With r²SCAN, we obtain for the (110) surface of Dy2Sn2O7 [Fd-3m] a γ_surf of 2.2 J m-2.
Calculations on NaCa3RuO6 [#167] (gap: HSE06, wavelength: 193, thickness: 500) with r2SCAN with independent particles and HSE06's gap yield a variation of the optical absorption onset with polarisation of 0.08 eV, an α at λ = 193 nm of 28.53 per μm, a photovoltaic efficiency limit for an absorber thickness of 500 nm of 5.7 %, an ion-clamped dielectric constant within the independent-particle approximation (IPA) of 4.61 and a Vd of 7.7.
Calculations on the Hf5BSb3(21-30) surface [#193] with r²SCAN yield a WF of 4.2 eV.
With r²SCAN, we obtain for rubidium ozonide [#14] a calculated band gap of 1.6 eV.
Calculations on the scheelite-type thulium orthovanadate(112) surface with r²SCAN yield a γ_surf of 1.1 J m-2.
With Boltzmann equation in r2SCAN+U, with W's mass set to 96, we obtain for NiGaW2O8 [#7] (temperature: 300, mass of: W, mass: 96.0) (remark: without scattering by spins) a directionally averaged κL at 300 K from the r2SCAN+U phonon BTE with one element's mass altered of 6.43 W m-1 K-1, a maximum directional κ_lat at T = 300 K from the phonon BTE with r²SCAN+U force constants and an artificial mass for one element of 8.05 W m-1 K-1, a minimum over directions of the lattice thermal conductivity κl at 300 K from r2SCAN+U Boltzmann transport with mass substitution on one element of 5.61 W m-1 K-1, a r²SCAN+U Boltzmann-transport phonon thermal conductivity anisotropy factor (maximum/minimum) at 300 K with one element's atomic mass altered of 1.44, an average isotopically pure lattice thermal conductivity at 300 K (BTE, r2SCAN+U, atomic mass of one element modified) of 6.46 W m-1 K-1 and a lattice thermal conductivity along the a axis at 300 K from the Boltzmann transport equation using r²SCAN+U, with the mass of one element altered of 8.05 W m-1 K-1.
Calculations on Fe4Ni5Zn [#47] with r²SCAN yield a mean atomic volume of 11 Å³ per atom.
Calculations on molybdenum [#229] with r²SCAN yield a magnetic moment per atom of 0.0 μB/atom.
With r2SCAN+rVV10, we obtain for Tl5Cd2Te5 [#12] a bulk modulus of 27 GPa.
With r²SCAN, we obtain for TiMn2 Laves phase a mean atomic volume of 14 Å³ per atom. In experiments on it, the volume is 13.38 Å³/atom (diffraction).
With HSE, we obtain for MgNi4O8 [R-3m] (temperature: 300) a four-phonon scattering rate normalized to the total rate for heat-carrying phonons at 300 K (BTE at the HSE06 level) of 2.8 % and a Λ50 at 300 K (phonon BTE, HSE06) of 74.1 nm.
Calculations on Mg2InPN4 [#31] with HSE yield a magnetic moment per atom of 0.0 μB/atom.
With r2SCAN+rVV10, averaged at 300 K, we obtain for SrIn2O4 [Pnma] an avg. mh* of 4.18 m0.
Calculations on orthorhombic antimony(III) sulfide with TASK yield a calculated Eg,dir^TASK − Eg,fund^TASK of 0.04 eV.
Calculations on AgCdGaTe3 [C2221] with G0W0 with spin-orbit coupling yield a calculated band gap of 1.1 eV.
Calculations on the (10-13) surface of Sr(OH)Cl [P63mc] with r2SCAN+rVV10 yield a γ_surf of 0.6 J m-2.